Simulation summary

Crystal	Space group	System	Functional	Remark	Result	observed
NaLaTi2O6	P4/mmm	-	SevenNet-0 (machine-learned potential)	-	lowest zone-centre optic mode frequency (negative when imaginary) -72.75 cm^-1	-
trigonal Mg4S2SeTe	P3m1, no. 156	-	DFT (PBE)	-	θ_D from elastic constants 263.5 K	-
rhombohedral MoCu5	R-3c, no. 167	(0001) in-plane biaxial strain of +3%	DFT (PBEsol)	-	average volume per atom 12.5 Å³/atom	-
Co3Pt	Pm-3m	at 20 GPa	DFT (r2SCAN)	-	average DOS within approximately ±0.2 eV of the Fermi level 0.841 states/eV per atom; Fermi velocity averaged over the Fermi surface 3.710 10⁵ m/s; degree of spin polarisation around E_F -69.49 %; maximum atom-resolved spin moment 2.014 μB	-
hexagonal V3Sb2Se3	P-62m, no. 189	-	DFT-LDA	doubtful: it includes the strain energy of another functional's geometry	ΔH_f -0.16 eV atom⁻¹	-
trigonal AgGaOS	P3m1, no. 156	at a pressure of 7.5 GPa	BLYP	-	average DOS within approximately ±0.2 eV of the Fermi level 0.340 states/eV per atom	-
monoclinic ordered Ge0.5Si2.5N4	Pm, no. 6	(001) in-plane biaxial strain of +0.75%	GFN1-xTB (tight binding)	-	hole eff. mass (directional harmonic avg.) 1.818 mₑ; strain energy E_s 1.289 meV/atom; half-trace of the in-plane stress tensor (compression negative) 2.368 GPa	-
monoclinic GeSi2O6	C2, no. 5	-	MACE-MPA-0 (machine-learned potential)	-	average volume per atom 13.6 Å³/atom	-
Ba2AlTaO6	P4/mmm	-	MACE-MPA-0 (machine-learned potential)	-	modulus of rigidity (Hill average) 96.43 GPa; aggregate Young's modulus Y (VRH) 237.7 GPa; elastic stiffness constant C11 284.6 GPa; elastic stiffness constant C12 96.77 GPa; elastic stiffness constant C13 100.2 GPa; elastic stiffness constant C33 191.4 GPa	-
10H-silicon carbide	P3m1, no. 156	(0001) in-plane biaxial strain of +1.2%	DFT (PBEsol)	-	a 3.116 Å; c-axis lattice parameter 25.12 Å; density ρ 3.153 g/cm3; mean nearest-neighbour distance 1.893 Å; shortest C–X distance (X in the first shell) 1.891 Å; d_max from C to its first coordination shell 1.904 Å	unstrained SiC (2H wurtzite, P63mc): density = 3.2 g/cm³ (single crystal, X-ray density, X-ray diffraction); unstrained SiC (α-SiC X, hexagonal, P3m1): a = 3.079, c = 25.184 Å
monoclinic ordered Sn0.1Ge0.6Si0.3	Cm, no. 8	uniaxially strained by +2.4% along [100]	DFT (PBEsol)	-	d_max from Ge to its first coordination shell 2.654 Å; average strain perpendicular to the loading direction -0.407 %	-
Pb2CaI6	P3m1	-	DFT (PBEsol)	-	hole eff. mass (directional harmonic avg.) 1.054 mₑ	-
orthorhombic Pb2SbVO6	Pmm2, no. 25	-	DFT (PBEsol)	-	average volume per atom 14.5 Å³/atom	-
zinc-blende ZnTe	-	uniaxially strained by -1.6% along [001]	bond-order (force field)	-	strain energy E_s 0.897 meV/atom; uniaxial stress (tension positive) -0.642 GPa	-
cubic aluminum	Fm-3m, no. 225	-	DFT (PBEsol)	-	average volume per atom 16.2 Å³/atom	volume = 16.60 Å³/atom (diffraction)
tetragonal ordered NiGe0.4Si0.6	P4/mmm, no. 123	-	DFT (PBE)	-	calculated electronic band gap 0.00 eV	-
orthorhombic ordered Sc0.8In0.2N	Immm, no. 71	uniaxial [001] strain of +2.4%, laterally clamped	DFT (r2SCAN)	-	hole eff. mass (directional harmonic avg.) 0.466 mₑ; strain energy E_s 7.751 meV/atom; uniaxial stress (tension positive) 9.072 GPa	-
trigonal ordered Sc0.5Ga0.5N	P3m1, no. 156	at a pressure of 5 GPa	DFT (PBE)	-	hole eff. mass (directional harmonic avg.) 2.250 mₑ	-
In2Ga2N3Sb	Amm2	-	hybrid DFT (HSE06)	-	calculated electronic band gap 0.00 eV	-
Hf4Al2CN	P-3m1	+0.5% biaxial strain in the (0001) plane	DFT (r2SCAN)	-	average DOS within approximately ±0.2 eV of the Fermi level 0.340 states/eV per atom	-
orthorhombic W2MoO9	Cmmm, no. 65	(001) in-plane biaxial strain of -2.25%, no out-of-plane cell relaxation	DFT (r2SCAN)	-	strain energy E_s 24.71 meV/atom; half-trace of the in-plane stress tensor (compression negative) -11.88 GPa	-
gallium selenide	-	2D sheet	HSE06@PBE	-	calculated smallest direct gap 3.053 eV	-
tetragonal BST50	I4mm, no. 107	uniaxially strained by +4.5% along [100]	rigid-ion Morse (force field)	doubtful	strain energy E_s 17.32 meV/atom; uniaxial stress (tension positive) 9.594 GPa	-
body-centered cubic molybdenum	-	-	SevenNet-0 (machine-learned potential)	-	average volume per atom 15.9 Å³/atom	volume = 15.59 Å³/atom (diffraction)
tetragonal rutile tin dioxide	-	uniaxially strained by +0.75% along [001]	DFT (PBE)	-	average volume per atom 12.6 Å³/atom	unstrained SnO2 (P42/mnm): volume = 11.92 Å³/atom (diffraction)
rhombohedral HfTiCSi	R3m, no. 160	(0001) in-plane biaxial strain of +4.5%	CHGNet 0.3.0 (machine-learned potential)	-	strain energy E_s 30.70 meV/atom; half-trace of the in-plane stress tensor (compression negative) 7.529 GPa	-
orthorhombic Ba2TiSnO6	Pmm2, no. 25	-	DFT (PBE)	-	average volume per atom 14.0 Å³/atom	-
orthorhombic CdZnSSe	Pmm2, no. 25	(001) in-plane biaxial strain of +1.6%, no out-of-plane cell relaxation	HSE06@PBE	-	calculated smallest direct gap 1.674 eV	Cd0.5Zn0.5S0.5Se0.5 (wurtzite, P63mc): band gap = 2.43 eV (film, 300 K, optical transmission)
rhombohedral Ni3Cu3Sn2	R3m, no. 160	-	PET-OMat-S (machine-learned potential)	-	lowest zone-centre optic mode frequency (negative when imaginary) 51.84 cm^-1	-
rhombohedral GaSbSe2Te	R3m, no. 160	-	SevenNet-0+D3(BJ) (machine-learned potential)	-	average volume per atom 25.5 Å³/atom	-
zinc-blende cadmium selenide	F-43m, no. 216	-	PW91	-	incompressibility 48 GPa	CdSe (wurtzite, P63mc): bulk modulus = 53 GPa
cubic ordered In0.75Ga0.25N	P-43m, no. 215	-	GFN1-xTB (tight binding)	-	average volume per atom 16.1 Å³/atom	-